{"compound": "Nb-Pt compound NbPt", "space_group": "No. 129", "system": "on the lattice of WPt", "method": "DFT (PBEsol)", "ρ(300 K) [μΩ-cm]": 11.1}
{"compound": "NbAu2", "space_group": "P6/mmm", "system": "at 8 GPa", "method": "DFT (PBEsol)", "remark": "without LO-TO splitting", "highest-frequency Γ mode without LO–TO splitting [cm-1]": 191}
{"compound": "Mg₃V₂O₈ (magnesium vanadium oxide)", "space_group": "No. 64", "system": "+1.5% biaxial strain in the (100) plane, other dimensions held", "method": "DFT (LDA)", "calculated E_gap [eV]": 3.25, "expt.": "unstrained Mg3V2O8 (Cmce): optical gap 3.85 eV (fundamental absorption boundary, optical absorption)"}
{"compound": "Au6AgPd", "space_group": "Cmmm", "system": "on the lattice of Au6LiAg", "method": "DFT (r2SCAN)", "remark": "without LO-TO splitting", "highest-frequency Γ mode without LO–TO splitting [cm-1]": 165}
{"compound": "Nb-Ni-Cu compound NbNi₂Cu", "space_group": "No. 123", "system": "on the lattice of NbIr2Cu", "method": "DFT (LDA)", "average DOS within approximately ±0.2 eV of the Fermi level [states/eV per atom]": 2.294, "avg. Fermi velocity v_F [10⁵ m/s]": 1.361, "spin polarization ratio near the Fermi energy [%]": 9.51, "maximum atom-resolved spin moment [μ_B]": 0.197}
{"compound": "TaIrCoAl", "space_group": "R3m", "method": "DFT (PBEsol)", "net magnetization [μB per atom]": 0.00}
{"compound": "Rb₂PdCuCl₆ (rubidium palladium copper chloride)", "space_group": "No. 225", "method": "hybrid DFT (HSE06)", "average DOS within approximately ±0.4 eV of the Fermi level [states/eV per atom]": 0.209, "Γ-point frequency of the computational cell's topmost phonon branch [cm-1]": 264.6}
{"compound": "HgBe4S5", "space_group": "I-4m2", "method": "hybrid DFT (HSE06)", "Debye temperature from elastic wave velocities [K]": 467.1}
{"compound": "TiW₂SiC₄", "space_group": "No. 156", "system": "+2% biaxial strain in the (0001) plane", "method": "BEEF-vdW", "average volume per atom [Å³/atom]": 12.7}
{"compound": "Sc-Cu-Pd-Al compound Sc₂CuPdAl₂", "space_group": "No. 12", "method": "DFT (PBEsol)", "average volume per atom [Å³/atom]": 16.4}
{"compound": "Mn2SnS4", "space_group": "Cmmm", "system": "+2.25% shear strain between [010] and [100]", "method": "DFT (LDA)", "average DOS within approximately ±0.2 eV of the Fermi level [states/eV per atom]": 0.086, "maximum atom-resolved spin moment [μ_B]": 4.177, "total energy per atom referenced to zero strain [meV atom⁻¹]": 1.185, "τ [GPa]": 0.940}
{"compound": "NiSiO₃", "space_group": "No. 148", "system": "-2.25% uniaxial strain along [0001], other dimensions held", "method": "PBEsol+DMFT", "largest screened d-shell local moment in the paramagnetic phase [μ_B]": 1.877, "maximum short-time (τ = 0) d-shell moment [μ_B]": 1.909}
{"compound": "BaSr₃O₈ (barium strontium oxide)", "space_group": "No. 71", "method": "DFT (r2SCAN)", "ρ [g/cm3]": 4.990, "mean NN distance [Å]": 1.860, "a [Å]": 5.119, "b-axis lattice constant [Å]": 6.729, "unit-cell parameter c [Å]": 10.21, "mean Ba–neighbor distance (10 nearest neighbors) [Å]": 2.695}
{"compound": "PtPbBiO6", "space_group": "P312", "system": "-1.2% biaxial strain in the (0001) plane", "method": "hybrid DFT (HSE06)", "average volume per atom [Å³/atom]": 13.6}
{"compound": "Ta-Sn-Pb compound Ta₉Sn₂Pb", "space_group": "No. 12", "method": "HSE03+SOC", "average DOS within approximately ±0.4 eV of the Fermi level [states/eV per atom]": 0.621}
{"compound": "CaMgAu2Ga", "space_group": "F222", "method": "DFT (r2SCAN)", "average DOS within approximately ±0.4 eV of the Fermi level [states/eV per atom]": 0.429, "Γ-point frequency of the computational cell's topmost phonon branch [cm-1]": 270.9}
{"compound": "MnPtO4", "space_group": "P-1", "method": "r2SCAN+rVV10", "harmonic mean of the directional hole effective masses [m0]": 1.247, "Γ-point frequency of the computational cell's topmost phonon branch [cm-1]": 620.8, "maximum atom-resolved spin moment [μ_B]": 2.711}
{"compound": "Pd-In-Sn-Bi compound PdIn₂SnBi", "space_group": "No. 156", "method": "hybrid DFT (HSE06)", "calculated E_gap [eV]": 0.00}
{"compound": "Ta-Co compound Ta₅Co", "space_group": "No. 10", "method": "hybrid DFT (HSE06)", "average DOS within approximately ±0.4 eV of the Fermi level [states/eV per atom]": 0.603, "spin polarization ratio near the Fermi energy [%]": -1.23, "maximum atom-resolved spin moment [μ_B]": 1.828}
{"compound": "CoWF₆ (cobalt tungsten fluoride)", "space_group": "No. 148", "system": "on the lattice of MnWF6", "method": "DFT (LDA)", "net magnetization [μB per atom]": 0.12}
{"compound": "ZnAg₂SiO₄", "space_group": "No. 7", "system": "+1% uniaxial strain along [001]", "method": "HSE12", "calculated lowest direct band-gap energy E_dir [eV]": 2.823, "total energy per atom referenced to zero strain [meV atom⁻¹]": 0.293, "uniaxial normal stress (compression negative) [GPa]": 0.750}
{"compound": "Na₂MgSiSe₄", "space_group": "No. 121", "method": "DFT (PBEsol)", "second-order elastic constant C13 [GPa]": 24.36, "second-order elastic constant C33 [GPa]": 55.26, "second-order elastic constant C44 [GPa]": 0.66, "Voigt-Reuss-Hill Poisson ratio ν_VRH": 0.433}
{"compound": "Rh₃Zn₂Sb (rhodium zinc antimonide)", "space_group": "No. 164", "method": "r2SCAN+D3(BJ)-ATM+SOC", "average DOS within approximately ±0.2 eV of the Fermi level [states/eV per atom]": 0.519}
{"compound": "PbBrI", "space_group": "R-3m", "system": "at 1 GPa", "method": "DFT (LDA)", "average volume per atom [Å³/atom]": 34.2}
{"compound": "Fe-Ga compound FeGa", "space_group": "No. 191", "method": "vdW-DF-cx", "net magnetization [μB per atom]": 0.87}
{"compound": "NaAlS₂ (sodium aluminum sulfide)", "space_group": "No. 122", "system": "on the lattice of AgAlS2", "method": "DFT (PBEsol)", "lowest ω_opt(Γ) (< 0 if imaginary) [cm-1]": 36.05, "average electronic part of the relative permittivity": 4.088, "polarization-averaged long-wavelength refractive index": 2.022, "linear birefringence (e-ray index minus o-ray index)": 0.076}
{"compound": "Ag2HgSiS2Te2", "space_group": "Fmm2", "method": "DFT (PBEsol)", "average volume per atom [Å³/atom]": 26.1}
{"compound": "BaScF5", "space_group": "P4/mmm", "method": "DFT (LDA)", "remark": "doubtful: it includes the strain energy of another functional's geometry", "ΔE_f [eV atom⁻¹]": -4.14}
{"compound": "Ruddlesden-Popper Ba2ZrO4", "space_group": "I4/mmm", "system": "at 12 GPa", "method": "DFT (r2SCAN)", "a [Å]": 4.083, "unit-cell parameter c [Å]": 13.08, "ρ [g/cm3]": 6.545, "mean NN distance [Å]": 2.190, "shortest Zr–neighbor distance in the first coordination shell [Å]": 2.042, "maximum first-shell Zr–neighbour separation r_max [Å]": 2.093, "expt.": "Ba2ZrO4 (I4/mmm) at ambient pressure: a = 4.205, c = 13.587 Å (diffraction)"}
{"compound": "AlB₄N₅", "space_group": "No. 119", "system": "at 2.5 GPa", "method": "DFT (PBEsol)", "remark": "without LO-TO splitting", "highest-frequency Γ mode without LO–TO splitting [cm-1]": 1197}
{"compound": "brannerite-type MnV2O6", "space_group": "C2/m", "method": "r2SCAN+rVV10", "ΔE_f [eV atom⁻¹]": -2.51, "expt.": "formation enthalpy -477.9 kcal/mol (powder, 298.15 K, from the elements, solution calorimetry)"}
{"compound": "SrSiNb₂O₈", "space_group": "No. 12", "method": "hybrid DFT (HSE06)", "average volume per atom [Å³/atom]": 14.6}